Compound & Space group & Case & expt. & Method & Remark & Maximum zone-center phonon frequency (no LO-TO splitting) [cm^-1] \\
\hline
orthorhombic In$_3$AsSb$_2$ & Imm2 & +1.5% [100] uniaxial strain, lateral dimensions fixed & - & MACE-MPA-0 (machine-learned potential) & without LO-TO splitting & 194 \\
4H-ZnS & - & (0001) in-plane biaxial strain of +3.6%, no out-of-plane cell relaxation & unstrained ZnS (F-43m): highest zone-centre phonon 276.9 cm⁻¹ (inelastic neutron scattering at room temperature) & DFT (PBE) & without LO-TO splitting & 305 \\
Sb$_2$Se$_3$ & - & free-standing 2D crystal & - & DFT (PBEsol) & without LO-TO splitting & 212 \\
tetragonal Ba$_2$S$_3$ & I4$_1$md & +3% uniaxial strain parallel to [001] & - & DFT (PBEsol) & without LO-TO splitting & 471 \\
C15 ScAl$_2$ & Fd$\bar{3}$m & - & - & DFT (PBEsol) & without LO-TO splitting & 474 \\
cubic TiAg$_3$ & Pm$\bar{3}$m & - & - & SevenNet-0 (machine-learned potential) & without LO-TO splitting & 206 \\
WMoS$_4$ & - & free-standing 2D crystal, +3.2% uniaxial strain along the shortest lattice vector & - & r²SCAN+rVV10 & without LO-TO splitting & 455 \\
cubic K$_3$As & Fm$\bar{3}$m & - & - & DFT (PBEsol) & without LO-TO splitting & 124 \\
cubic C & Fd$\bar{3}$m & under biaxial strain of -0.5% in the (001) plane & unstrained C (diamond, Fd-3m): highest zone-centre phonon 1332 cm⁻¹ (single crystal, Raman) & DFT (PBE) & without LO-TO splitting & 1304 \\
MoSe$_2$ & - & free-standing 2D crystal & - & DFT (PBE) & without LO-TO splitting & 343 \\
orthorhombic KAlF$_4$ & Cmmm & - & - & DFT (PBEsol) & without LO-TO splitting & 746 \\
tetragonal Mg$_2$ZrTiO$_6$ & I4mm & - & - & DFT (r2SCAN) & without LO-TO splitting & 851 \\
cubic IrSi & Pm$\bar{3}$m & - & - & DFT (PBE) & without LO-TO splitting & 177 \\
rhombohedral GeTe & - & +1.5% uniaxial strain parallel to [11$\bar{2}$0] & unstrained GeTe (rhombohedral, R3m): highest zone-centre phonon 122 cm⁻¹ (A1 mode, Raman) & DFT (LDA) & without LO-TO splitting & 132 \\
trigonal CdHgZnTe$_3$ & P3m1 & - & - & DFT (PBE) & without LO-TO splitting & 169 \\
cubic LiPdGa$_2$ & Fm$\bar{3}$m & - & - & WC & without LO-TO splitting & 370 \\
2H-CuAlO$_2$ & P6$_3$/mmc & under biaxial strain of -2.4% in the (0001) plane & unstrained CuAlO2 (rhombohedral delafossite, R-3m): highest zone-centre phonon 767.2 cm⁻¹ (Raman spectroscopy) & rigid-ion Morse (force field) & without LO-TO splitting & 1002 \\
buetschliite (K$_2$CaC$_2$O$_6$) & - & under biaxial strain of -0.5% in the (0001) plane & unstrained K2CaC2O6 (R-3m): highest zone-centre phonon 1401 cm⁻¹ (Raman spectroscopy) & DFT (PBE) & without LO-TO splitting & 1389 \\
CoPtNi2Si4 & Pm & - & - & PET-OMat-S (machine-learned potential) & without LO-TO splitting & 428 \\
orthorhombic RbAuSe & Cmcm & under biaxial strain of +3% in the (001) plane & - & DFT (PBEsol) & without LO-TO splitting & 236 \\
wurtzite BeS & P6$_3$mc & under 5 GPa & - & DFT (PBEsol) & without LO-TO splitting & 644 \\
cubic RbZnF$_3$ & - & - & - & DFT (PBEsol) & without LO-TO splitting & 368 \\
CsCl-type RuSi & - & - & - & PW91 & without LO-TO splitting & 211 \\
wurtzite MgO & P6$_3$mc & same cell size and shape as ZnO & unstrained MgO (rocksalt, Fm-3m): highest zone-centre phonon 396 cm⁻¹ (single crystal, 300 K, infrared spectroscopic ellipsometry) & SevenNet-l3i5 (machine-learned potential) & without LO-TO splitting & 512 \\